DFT results

[rev-vdW-DF2] cubic MnGa4 [Im-3m]: Mn spin magnetic moment m_s = 1.15 μ_B; vs experimental value: ordered moment = 0.8 μB (for Mn, at 1.5 K, by neutron powder diffraction, on a polycrystal)
[DFT-HSE06] rocksalt PbSe: C33 = 128 GPa, C44 = 19.0 GPa, C66 = 19.0 GPa; vs experimental value: C44 = 15.91 GPa (298 K)
[r2SCAN+D4] cubic MnPd [Pm-3m]: volume = 14.6 Å3/atom; vs experimental value: volume = 15.63 Å³/atom (diffraction)
[BLYP] orthorhombic BiCu3O2(SeO3)2Cl [Pmmn]: E_f = -0.81 eV per atom
[DFT-HSE06] Ba2EuSbO6 [Fm-3m]: theoretical E_g = 3.71 eV
[rVV10] rutile MnF2: volume = 13.3 Å3/atom; vs experimental value: volume = 13.11 Å³/atom (diffraction)
[DFT-PBE] Fe2MnSi [Fm-3m]: volume = 10.9 Å3/atom; vs experimental value: volume = 10.92 Å³/atom (diffraction)
[DFT-PBEsol] tetragonal Pb2MnO4 [P-42_1c]: theoretical E_g = 1.35 eV
[PBE0] 1T-VSe2: theoretical E_g = 0.70 eV
[AM05] monoclinic AuTeI [P2_1/c] (remark: it relaxed far from the starting structure): theoretical lowest direct bandgap = 1.30 eV; vs experimental value: optical gap = 0.9 eV (approximate value, spectral reflectance)
[LAK] Zr2SnC MAX phase [P63/mmc]: E_f = -0.75 eV per atom
[r2SCAN0] beta-Nb3Br8: theoretical E_g = 2.17 eV; vs experimental value: optical gap = 0.37 eV (layer-dimerized low-temperature phase, single crystal, FTIR transmission spectroscopy)